compound, symmetry, system, method, remark, result, measured
MnAu7, "I4/mmm, No. 139", "Mn_Au^{0} (site 2 of 3), 32-atom cell", HSE06 hybrid DFT, -, DOS within ~0.4 eV of EF 0.255 states/eV per atom; spin polarization near EF 2.36 %; total magnetic moment per cell 4.439 μB; highest spin moment of any atom 4.628 μB, -
rutile-type ZrO2, P42/mnm, -, MACE-MPA-0 (machine-learned potential), -, cell volume per atom 13.3 Å3/atom, "ZrO2 (P21/c): volume = 11.73 Å³/atom (298 K, diffraction)"
WV3Se8, -, sheet, GGA-PBEsol, -, DOS within ~0.4 eV of EF 0.537 states/eV per atom; spin polarization near EF 4.33 %; highest spin moment of any atom 0.722 μB, -
ScIn6AlN8, "C2/m, No. 12", "Cd_In (site 2 of 3), 1 in 12", PBE0, "doubtful: the moment doesn't fit the electron count, so bands are partly filled on this k-mesh", calculated widest band gap in the vicinity of the Fermi level 1.235 eV; calculated gap between the highest occupied and lowest unoccupied levels 0.000 eV; total magnetic moment per cell 0.500 μB; highest spin moment of any atom 0.120 μB, -
Cs2TaBr2I4, C2/m, "Ba substituting for Cs, 1 in 8", r2SCAN meta-GGA, -, length of lattice vector a 10.67 Å; lattice parameter b 11.82 Å; c-axis length 7.926 Å; per-atom volume change ΔV/V0 -1.615 %, -
MnAgCuAl, "F-43m, No. 216", -, GGA-PBEsol, -, cell volume per atom 14.1 Å3/atom, -
Y6GaAs2Se3, C2/m, "neutral Ga interstitial, 36-atom cell", r2SCAN meta-GGA, -, DOS within ~0.4 eV of EF 0.310 states/eV per atom, -
MgAc2NiO6, "Fm-3m, No. 225", "N_O, 1 in 24", HSE06 hybrid DFT, "doubtful: the run may have ended in a false, metastable or unconverged electronic or spin state", calculated widest band gap in the vicinity of the Fermi level 1.175 eV; calculated gap between the highest occupied and lowest unoccupied levels 0.000 eV, -
InGeTe3, "P-31m, No. 162", -, r2SCAN+D3(BJ)-ATM, -, cell volume per atom 32.2 Å3/atom, -
B2 ScZn, -, "(110) slab, 9.3 Å film", r2SCAN+D3(BJ)-ATM, -, WF 3.86 eV, -
CsNaPtAs2, "C2/c, No. 15", "V_As^{0}, 30-atom cell, from the pure elements", GGA-PBEsol, doubtful, E_f 1.72 eV, -
Pb3SnSe4, "C2/m, No. 12", "(010) slab, 8.6 Å film", HISS+SOC, -, EA 3.84 eV, -